Simulation summary

monoclinic Pd₈Fe₃(205̄) surface (space group C2/m) | r2SCAN | electron work function 4.7 eV
hexagonal ZnTiZrN(0001) surface (space group P6₃mc), slab: large | r2SCAN | E_ads(H) from r2SCAN -1.48 eV | OH adsorption energy (r2SCAN) -2.822 eV | difference in adsorption energy (H minus OH) at the r2SCAN level 1.34 eV
Sr2Ga2O5 (space group Pbca), (100) surface | r2SCAN+rVV10 | VBM depth below vacuum 5.0 eV
orthorhombic In₂SrO₄ (space group Pnma), Sc(Sr) center | a hydrogen-like model (on r2SCAN's band mass) (remark: a hydrogen-like estimate) | donor ionisation energy EC − ED calculated with HSE06 0.02 eV | HSE06 ionization energy of the deepest defect level, measured from the nearer band edge 0.02 eV
tetragonal NiSr₂O₃F (space group I4mm) | r2SCAN (remark: the magnetic order is undecided) | highest magnetic moment on any atom 0.87 Bohr magnetons | saturation magnetisation μ_0M_s 0.13 T | magnitude of the spin polarization at the Fermi level 100 % | energy by which FM order is favored over the best competing order 0.0 meV per magnetic atom
trigonal Bi₂Tl₂CsBr₉ (space group P3̄m1) | r2SCAN+rVV10 | mean atomic volume 37 Å^3/atom
lautite (CuAsS) (space group Pnma), (100) surface | r2SCAN | surface energy γ 0.5 J m⁻²
monoclinic In₂Zn₃F₈ (space group C2/m) | r2SCAN | mean atomic volume 17 Å^3/atom
rhombohedral Co₃Cu₃Te₂O₁₂(022̄1) surface (space group R3̄), on: cation | r2SCAN+U (remark: with the H2O split) | energy of adsorption of H₂O at a metal or metalloid ion site -2.01 eV
tetragonal InCuTe₂(110) surface (space group I4̄2d) | r2SCAN+rVV10 | semilocal EA 4.14 eV | semi-local DFT ionization potential (IP) 4.78 eV
cubic ZnTi₆Sb (space group Pm3̄) | r2SCAN | shear modulus μ 61 GPa | E-modulus 155 GPa
andalusite-type Al₂GeO₅ | HSE06 | calculated smallest direct gap 5.70 eV | calculated SOC-corrected band gap 5.70 eV
tetragonal AgLuSb₂(103) surface (space group P4/nmm) | r2SCAN | surface energy γ 0.7 J m⁻²
orthorhombic SnTi₃O₈ (space group Cmmm) | G0W0 with spin-orbit coupling | calculated electronic band gap 3.5 eV
orthorhombic IrVHf (space group Imma) | r2SCAN | mean atomic volume 16 Å^3/atom
rhombohedral Hf₂Y₂N₃(0001) surface (space group R3̄m), sites: 2 | RPA, on RPBE's structures | ΔE_ads of CO at the RPA level -1.92 eV
tetragonal Al₂ZnGeN₄ (space group I4̄2m) | a calculation of effective masses (r2SCAN on HSE06's structure, without spin-orbit coupling) | electron DOS mass 0.28 m₀ | density of states effective mass of holes mdh 3.45 m₀ | average hole effective mass 1.22 m₀ | minimum interband spacing to the next-higher band over near-edge electron states 0.71 eV | smallest principal value of the conduction-band effective mass tensor 0.26 m₀ | maximum directional electron effective mass 0.34 m₀
orthorhombic MoSiB (space group Cmcm) | r2SCAN | mean atomic volume 11 Å^3/atom
Hf5Si4 (space group P41212), compare: mixture | BEEF-vdW | BEEF-vdW formation energy -0.778 eV/atom | BEEF-vdW ensemble standard deviation of the formation energy 0.165 eV/atom | spread in the energy relative to the mixture of competing phases 16 meV per atom | fraction of ensemble samples in which its formation from the competing phases is energetically favourable 29 %
beta-V₂Pb₃O₈ | r2SCAN | mean atomic volume 16 Å^3/atom; vs lab value: V2Pb3O8 (R-3m): volume = 16.27 Å³/atom (diffraction)
tetragonal RuNb₄Ta₄(211) surface (space group I4/mmm) | r2SCAN | surface energy γ 2.8 J m⁻²
Li15Ba2Al2 (space group R-3m) | r2SCAN+rVV10 | highest magnetic moment on any atom 0.17 Bohr magnetons | saturation magnetisation μ_0M_s 0.00 T | magnitude of the spin polarization at the Fermi level 0.00 % | energy by which FM order is favored over the best competing order -13 meV per magnetic atom
CuAl3As2Se2 (space group P-4m2) | r2SCAN+rVV10 | particle elongation (Gibbs–Wulff construction) 1 | particle sphericity from the Wulff construction 0.85
trigonal GaCo₄Fe(0001) surface (space group P3m1) | r2SCAN | surface energy γ 2.1 J m⁻²
HoIr (space group Pm-3m) | r2SCAN | root mean square Fermi velocity 6.50 10⁵ m/s | ωp,a 3.85 eV | plasma frequency for light polarized along b 3.85 eV | plasma frequency along the c axis 3.85 eV
Sc3Fe7B2 (space group R-3m), (11-26) surface | r2SCAN | electron work function 3.8 eV
monoclinic CoFe₂Mn₆ (space group P2₁/m) | r2SCAN | calculated electronic band gap 0.0 eV
trigonal Rh₂FeSr₄O₉ (space group P321) | r2SCAN | shear modulus μ 58 GPa | E-modulus 150 GPa
orthorhombic Al₅Pt₂Ba(011) surface (space group Immm) | r2SCAN | electron work function 2.6 eV
orthorhombic Sn₂Ti(011) surface (space group Fddd) | r2SCAN | electron work function 4.0 eV
cubic PtTi₆Sb (space group Pm3̄) | r2SCAN | enthalpy of formation -0.6 eV/atom
orthorhombic AlGa₂N₃ (space group Imm2) | r2SCAN+rVV10 | ρ 5.24 g/cc | energy relative to competing phases 12 meV per atom | crystal binding energy relative to isolated atoms 5.04 eV/atom